Computed values

Crystal & Space group & Case & Functional & Result & measured \\
\hline
V$_{3}$Al & Cmcm & - & r2SCAN & a 5.848 Å; b 8.786 Å; c lattice constant 4.264 Å; mass per unit volume 5.450 g/cm³; average nearest-neighbour interatomic distance 2.569 Å & - \\
C$_{16}$H$_{28}$N$_{2}$O$_{2}$Zn & C2 & - & HSE06+D3 & a 21.27 Å; b 5.651 Å; c lattice constant 17.42 Å; mass per unit volume 1.367 g/cm³; average nearest-neighbour interatomic distance 1.141 Å; cell angle beta (conventional cell) 126.7 ° & a = 21.57, b = 5.671, c = 17.928 Å (single crystal, 110 K, single-crystal X-ray diffraction, on the paper's own axes) \\
YZrTiNi$_{9}$ & R3m & (0001) biaxial strain, ε = +1% & r2SCAN & a 4.848 Å; c lattice constant 23.28 Å; mass per unit volume 7.949 g/cm³; average nearest-neighbour interatomic distance 2.469 Å; shortest center-to-vertex distance in the Ti coordination polyhedron 2.721 Å; maximum first-shell bond length around titanium 3.205 Å & - \\
zircon-type LuCrO$_{4}$ & - & magnetic moments reversed on every other (001) plane & r2SCAN & a 7.038 Å; c lattice constant 6.187 Å; mass per unit volume 6.306 g/cm³; average nearest-neighbour interatomic distance 1.797 Å & LuCrO4 (I41/amd): a = 7.019, c = 6.19 Å (X-ray diffraction) \\